First-principles data

Task: estimate the PBE result for AuCuSn2 [P-6m2, hexagonal] (-2% uniaxial strain along [1-100]).
Answer: mean density of states in a window of roughly ±0.2 eV centred on E_F 0.344 states/eV per atom

Task: estimate the PBE result for fluorite-type In2Pt (on the lattice of PtSn2).
Answer: ⟨d_NN⟩ 2.833 Å and avg. NN distance at the In site (4 neighbors) 2.833 Å

Q: What does PBE give for HfO6SnSr2 [P4/mbm, tetragonal]?
A: The calculated VBM–CBM gap is 3.02 eV.

Task: estimate the PBE result for ordered Hf0.5Zr0.5O2 [P-4m2, tetragonal] (-0.8% biaxial strain in the (001) plane).
Answer: calculated minimum vertical band gap 4.391 eV

Task: estimate the PBEsol result for CGe3Si3Sn [Cm, monoclinic] (+1.5% biaxial strain in the (001) plane).
Answer: lattice constant a 12.75 Å, lattice parameter b 3.898 Å, c-axis length 6.573 Å, density ρ 4.476 g/cm³, ⟨d_NN⟩ 2.198 Å and distance from silicon to the closest atom in its first coordination shell 1.910 Å

Task: estimate the LDA result for Ga2InO6Sc [Cm, monoclinic] (+2% biaxial strain in the (001) plane) (remark: doubtful).
Answer: directionally averaged hole effective mass (harmonic mean) 0.985 m0

Q: What does rev-vdW-DF2 give for AlAs2FeO6 [Pmm2, orthorhombic]?
A: The magnetization M is 0.50 μB/atom.

Q: What does SevenNet-l3i5 (machine-learned potential) give for AlGaN3Sc [Imm2, orthorhombic]?
A: The modulus of rigidity (Hill average) is 99.10 GPa, the Hill Young's modulus E_H is 257.6 GPa, the Poisson's ratio (Voigt–Reuss–Hill average) is 0.300, the speed of sound (longitudinal, polycrystalline) is 8.273 km s⁻¹, the transverse wave speed c_T in a polycrystalline solid is 4.423 km s⁻¹ and the Debye temperature derived from elastic moduli is 681.9 K.

Q: What does PBE give for Ta2TiIrO8 [Imm2]?
A: The atomic volume is 11.6 Å3/atom.

Q: What does r2SCAN give for Th2Zn [I4/mcm, tetragonal]?
A: The density ρ is 10.89 g/cm³, the ⟨d_NN⟩ is 3.049 Å, the lattice constant a is 7.656 Å, the c-axis length is 5.509 Å and the avg. NN distance at the Zn site (10 neighbors) is 3.108 Å.
Experimentally, Th2Zn (I4/mcm) has a = 7.614, c = 5.658 Å (C16).

Q: What does PBE give for Sb2RuAlO6 [C2/m] (at 12 GPa) (remark: doubtful)?
A: The maximum local spin moment is 0.422 μB.

Task: estimate the PBEsol result for FeB-type SiTi.
Answer: atomic volume 14.5 Å3/atom

Q: What does PBE+D3(BJ) give for hcp Al [P63/mmc]?
A: The atomic volume is 15.9 Å3/atom.
In the lab, Al (Fm-3m) shows a volume of 16.60 Å³/atom (diffraction).

Task: estimate the PBE+U result for CaNi4O6 [Cmcm, orthorhombic].
Answer: lattice constant a 3.032 Å, lattice parameter b 9.850 Å and c-axis length 14.98 Å

Q: What does r2SCAN give for AlGaNP [P3m1, trigonal] (+1.6% biaxial strain in the (0001) plane)?
A: The strain energy per atom is 5.912 meV/atom and the average of the two in-plane principal stresses (tension taken as positive) is 3.788 GPa.

Q: What does PBE give for CTa [P-6m2, hexagonal] (on the lattice of MoC)?
A: The mean density of states in a window of roughly ±0.2 eV centred on E_F is 0.698 states/eV per atom, the mean carrier speed at the Fermi energy is 4.220 10⁵ m/s, the modulus of rigidity (Hill average) is 182.1 GPa, the Hill Young's modulus E_H is 478.6 GPa, the stiffness matrix element C11 is 710.9 GPa and the stiffness matrix element C12 is 297.8 GPa.
Measurements on unstrained CTa (Fm-3m) find a shear modulus of 216 GPa (room-temperature experiment of Brown et al. 1966) and a Young's modulus of 560 GPa.

Q: What does PBEsol give for AlCu2InTe4 [I-4, tetragonal] (-1.2% uniaxial strain along [110])?
A: The avg. transverse strain ε_T is 0.370 %.

Q: What does PBE give for TiSiO4 [F-43m]?
A: The density ρ is 1.853 g/cm³, the ⟨d_NN⟩ is 1.662 Å, the lattice constant a is 7.946 Å and the avg. NN distance at the Ti site (4 neighbors) is 1.808 Å.

Q: What does r2SCAN give for CoGePtSi [P2_1, monoclinic] (+2.4% uniaxial strain along [100])?
A: The mean density of states in a window of roughly ±0.2 eV centred on E_F is 0.433 states/eV per atom, the strain energy per atom is 2.545 meV/atom and the σ (uniaxial, tension positive) is 2.574 GPa.

Q: What does PET-OMAD-S (machine-learned potential) give for AgAuTl6 [R-3m, rhombohedral]?
A: The heat of formation is 0.11 eV/atom.

Task: estimate the r2SCAN result for As4GaSc3 [P3m1, trigonal].
Answer: atomic volume 25.0 Å3/atom

Task: estimate the EAM (force field) result for Fe2NiPt [Cmmm, orthorhombic] (-2% biaxial strain in the (010) plane).
Answer: atomic volume 11.7 Å3/atom

Q: What does SevenNet-0 (machine-learned potential) give for BaHfO6SrTi [P4/nmm, tetragonal]?
A: The heat of formation is -3.27 eV/atom.

Task: estimate the PBE+D3 result for BiSbSeTe2 [P1, triclinic] (+6.75% shear strain between [100] and [001]) (remark: doubtful: the gap is so narrow that the bands may be crossed or inverted).
Answer: calculated minimum vertical band gap 0.261 eV

Task: estimate the PBE result for Co2CuNi [Pmm2, orthorhombic] (+2.25% shear strain between [100] and [001]).
Answer: ⟨d_NN⟩ 2.461 Å, distance from nickel to the closest atom in its first coordination shell 2.467 Å and distance from nickel to the furthest atom in its first coordination sphere 2.520 Å

Q: What does PBE+D3(BJ) give for HfCl4 [P2/c] (+1% uniaxial strain along [100])?
A: The strain energy per atom is 0.017 meV/atom and the σ (uniaxial, tension positive) is 0.117 GPa.

Q: What does GFN1-xTB (tight binding) give for S3W [Pm-3m, cubic]?
A: The mean density of states in a window of roughly ±0.2 eV centred on E_F is 0.406 states/eV per atom, the mean carrier speed at the Fermi energy is 2.751 10⁵ m/s and the relative total energy (P6/mmm phase taken as zero) is -3.30 meV/atom.

Q: What does AM05 give for CuZnO2 [P3m1]?
A: The mean density of states in a window of roughly ±0.2 eV centred on E_F is 0.640 states/eV per atom and the mean carrier speed at the Fermi energy is 2.219 10⁵ m/s.

Q: What does optB88-vdW give for LuO3Y [P3m1, trigonal] (remark: without LO-TO splitting)?
A: The highest Γ-point phonon frequency is 510 cm^-1.

Q: What does PBEsol give for ordered Sn0.5Si0.5O2 [Cmmm, orthorhombic] (+3.6% shear strain between [100] and [001])?
A: The strain energy per atom is 8.216 meV/atom and the shearing stress (τ) is 7.310 GPa.

Q: What does RPBE give for Na2LiS3 [Amm2] (-2% biaxial strain in the (001) plane)?
A: The directionally averaged hole effective mass (harmonic mean) is 0.909 m0.

Q: What does PET-OMAD-S (machine-learned potential) give for C3NZr4 [Pm-3m, cubic]?
A: The speed of sound (longitudinal, polycrystalline) is 7.853 km s⁻¹, the transverse wave speed c_T in a polycrystalline solid is 4.716 km s⁻¹ and the Debye temperature derived from elastic moduli is 669.9 K.